{"formula": "W2Mo2Se3Te5", "sg": "P3m1", "case": "biaxially strained by -4.5% in the (0001) plane", "xc": "r2SCAN+rVV10", "cell length a [Å]": 3.299, "unit-cell parameter c [Å]": 28.22, "D_calc [g cm⁻³]": 8.955, "avg. NN distance rNN [Å]": 2.608, "min. W–1NN distance [Å]": 2.525, "maximum first-shell W–neighbour separation r_max [Å]": 2.701}
{"formula": "2H-LiTaS2", "sg": "P63/mmc", "xc": "DFT-PBEsol", "cell length a [Å]": 3.316, "unit-cell parameter c [Å]": 12.84, "D_calc [g cm⁻³]": 6.849, "avg. NN distance rNN [Å]": 2.486}
{"formula": "chalcopyrite CuBSe2", "sg": "I-42d", "xc": "hybrid DFT (HSE06)", "cell length a [Å]": 5.322, "unit-cell parameter c [Å]": 9.579, "D_calc [g cm⁻³]": 5.687, "avg. NN distance rNN [Å]": 2.160, "min. B–1NN distance [Å]": 2.078, "maximum first-shell B–neighbour separation r_max [Å]": 2.078}
{"formula": "K2NiF4-type Ca2GeO4", "sg": "I4/mmm", "case": "+1% uniaxial strain along [110]", "xc": "hybrid DFT (HSE06)", "cell length a [Å]": 3.751, "unit-cell parameter c [Å]": 11.68, "D_calc [g cm⁻³]": 4.381, "avg. NN distance rNN [Å]": 1.988, "min. Ca–1NN distance [Å]": 2.264, "maximum first-shell Ca–neighbour separation r_max [Å]": 2.673, "experiment": "unstrained Ca2GeO4 (K2NiF4 type, I4/mmm): a = 3.7, c = 11.88 Å (298 K, X-ray powder diffraction), density 4.42 g/cm³ (298 K, X-ray density, X-ray powder diffraction)"}
{"formula": "Sn3P4", "sg": "P-43m", "case": "under 2 GPa pressure", "xc": "DFT (r2SCAN)", "cell length a [Å]": 5.541, "D_calc [g cm⁻³]": 4.686, "avg. NN distance rNN [Å]": 2.526, "mean P-site bond distance (CN = 3) [Å]": 2.526}
{"formula": "LaPd4Al3", "sg": "C2/m", "case": "biaxially strained by -1% in the (0001) plane", "xc": "DFT (r2SCAN)", "cell length a [Å]": 7.352, "unit cell dimension b [Å]": 4.245, "unit-cell parameter c [Å]": 9.309, "D_calc [g cm⁻³]": 7.647, "avg. NN distance rNN [Å]": 2.617, "min. La–1NN distance [Å]": 3.148}
{"formula": "Ca2PdPt5Al4", "sg": "Cmmm", "xc": "DFT-PBEsol", "cell length a [Å]": 5.556, "unit cell dimension b [Å]": 9.620, "unit-cell parameter c [Å]": 7.820, "D_calc [g cm⁻³]": 10.09, "avg. NN distance rNN [Å]": 2.639}
{"formula": "orthorhombic BaSi2", "sg": "Pnma", "case": "+0.75% biaxial strain in the (010) plane", "xc": "DFT (r2SCAN)", "cell length a [Å]": 9.109, "unit cell dimension b [Å]": 6.715, "unit-cell parameter c [Å]": 11.68, "D_calc [g cm⁻³]": 3.597, "avg. NN distance rNN [Å]": 2.736, "min. Si–1NN distance [Å]": 2.386, "experiment": "BaSi2 (Pnma): a = 8.92, b = 6.75, c = 11.57 Å (diffraction, on the paper's own axes); unstrained BaSi2 (orthorhombic BaSi2 type, Pnma): density 3.54 g/cm³"}
{"formula": "VMo2NbO8", "sg": "P2/m", "case": "-0.5% biaxial strain in the (100) plane", "xc": "DFT (r2SCAN)", "cell length a [Å]": 4.854, "unit cell dimension b [Å]": 2.784, "unit-cell parameter c [Å]": 9.595, "D_calc [g cm⁻³]": 5.939, "avg. NN distance rNN [Å]": 1.957, "min. O–1NN distance [Å]": 1.916}
{"formula": "Y3TaO7", "sg": "Cmcm", "xc": "hybrid DFT (HSE06)", "cell length a [Å]": 7.395, "unit cell dimension b [Å]": 10.47, "unit-cell parameter c [Å]": 7.452, "D_calc [g cm⁻³]": 6.446, "avg. NN distance rNN [Å]": 2.086, "min. O–1NN distance [Å]": 1.968}
{"formula": "Cd2Pb3S3Se2", "sg": "R-3m", "xc": "DFT (r2SCAN)", "cell length a [Å]": 4.138, "unit-cell parameter c [Å]": 50.73, "D_calc [g cm⁻³]": 7.289, "avg. NN distance rNN [Å]": 2.875}
{"formula": "lonsdaleite elemental silicon", "xc": "DFT (r2SCAN)", "cell length a [Å]": 3.832, "unit-cell parameter c [Å]": 6.342, "D_calc [g cm⁻³]": 2.313, "avg. NN distance rNN [Å]": 2.353, "min. Si–1NN distance [Å]": 2.353, "maximum first-shell Si–neighbour separation r_max [Å]": 2.371, "experiment": "a = 3.8, c = 6.28 Å (δ-Si, α-La type, decompressed from β-Si); Si (phase not stated): density 2.33 g/cm³ (p+ diffused layer)"}